DFT (r2SCAN) predicts that cadmium mercury zinc selenide (CdHg3ZnSe5) (space group Imm2) (at 2 GPa) has a longest center-to-vertex distance in the Cd coordination polyhedron of 2.617 angstrom and a volume strain εV of -3.414 %.
PET-OMat-S (machine-learned potential) predicts that Pt5Rh intermetallic (space group P-62m) has a ΔHf of 0.05 eV/atom.
DFT (PBEsol) gives AlCHfNb (space group P63mc) a lowest zone-center optical phonon frequency (negative if imaginary) of 65.15 cm^-1, an e-ph resistivity at 300 K (I ∥ ab) of 17.63 μΩ·cm, a ρph(300 K) along c of 18.22 μΩ·cm, a λep of 0.199 and an electron mean free path at 300 K of 12.62 nm.
AM05 gives barium lutetium selenide (BaLu2Se4) (space group Fd-3m) a ΔHf of -1.85 eV/atom.
hybrid DFT (HSE06) gives AgCu8 intermetallic (space group I4/mmm) (remark: doubtful: the k-mesh, or the interpolation on it, may be too coarse) a density of electronic states g(E) within roughly 0.2 eV on either side of the Fermi level of 0.229 states/eV per atom.
DFT (PBEsol) predicts that indium gallium sulfide (In5GaS8) (space group I-4) has a lowest zone-center optical phonon frequency (negative if imaginary) of 17.57 cm^-1.
r2SCAN+rVV10 predicts that lanthanum zirconium oxide (La6Zr3O2) (space group I4/mmm) has a calculated bandgap energy of 0.00 eV.
DFT (PBEsol) predicts that Hg2SSe (space group I-42d) has an elastic constant C44 of 23.27 GPa, a Hill-averaged Poisson ratio of 0.376, a longitudinal sound velocity vl (polycrystalline) of 3.103 km/s, a transverse elastic wave velocity in the polycrystal of 1.382 km/s and an elastic Debye temperature θD of 154.7 K.
vdW-DF3-opt1 gives gold tin sulfide (Au2SnS3) (space group Cc) (remark: doubtful: the gap is so narrow that the bands may be inverted) an electron effective mass m* of 0.27 m_e.
DD-RSH-CAM gives potassium thallium lead chloride (KTlPb2Cl6) (space group R3) (+1% isotropic strain within the (10-10) plane) a calculated Eg^dir of 4.939 eV.
Experiment gives unstrained AuCu (P4/mmm) a volume of 14.39 Å³/atom (diffraction). EAM (force field) predicts that L10 AuCu (space group P4/mmm) (+2% uniaxial strain along [110]) (remark: doubtful: it relaxed to a cell whose proportions differ from the given one's by over 8%) has a V/N of 14.4 A^3/atom.
DFT (r2SCAN) gives PdAuCuIn intermetallic (space group F222) a V/N of 16.0 A^3/atom.
PET-OMAD-S (machine-learned potential) gives calcium barium telluride (Ca2BaTe3) (space group P-3m1) a K0 of 35 GPa.
SCAN predicts that Hf3ZrMo2N6 (space group P-6m2) has a calculated bandgap energy of 0.00 eV.
hybrid DFT (HSE06) gives lutetium gold oxide (LuAuO2) (space group P63/mmc) a calculated bandgap energy of 3.58 eV.
In the lab, unstrained WN (P-6m2) shows a volume of 10.23 Å³/atom (diffraction). DFT (PBEsol) gives delta-WN (space group P-6m2) (-1% biaxial strain in the (10-10) plane) a V/N of 9.9 A^3/atom.
r2SCAN+SOC gives Ir6Zn3ZrAl2 intermetallic (space group Immm) a ΔHf of -0.67 eV/atom.
DFT (PBEsol) gives antifluorite Li2O (remark: doubtful) a mean phonon thermal conductivity κph at a temperature of 300 K of 20.88 W m⁻¹ K⁻¹ and an orientation-averaged phonon thermal conductivity at 300 K for isotopically pure material of 21.58 W m⁻¹ K⁻¹.
DFT (PBEsol) gives scandium zirconium tin carbide (ScZrSnC) (space group P63mc) a ΔHf of -0.84 eV/atom.
In the lab, NaO (hexagonal, P-62m) at ambient pressure shows a density of 2.6 g/cm³. DFT (r2SCAN) predicts that NaO (space group P63/mmc) (at 4.5 GPa) has a cell length a of 3.616 angstrom, a c of 7.986 angstrom, a theoretical density of 2.864 g/cc, a nearest-neighbor distance averaged over all atoms of 1.933 angstrom, a shortest O nearest-neighbour distance of 1.543 angstrom and a longest center-to-vertex distance in the O coordination polyhedron of 1.543 angstrom.
TASK gives As4Co4S3Se (space group R3) an electron effective mass m* of 3.19 m_e.
DFT-LDA gives rubidium sodium hydride (RbNaH2) (space group Amm2) a calculated bandgap energy of 1.83 eV.
optPBE-vdW predicts that barium thallium indium antimonide (Ba4Tl3InSb4) (space group Cm) has a ΔHf of -0.72 eV/atom.
hybrid DFT (HSE06) predicts that As4In4SZn (space group R3m) (using the ZnIn4P4S cell parameters) has a calculated Eg^dir of 0.827 eV.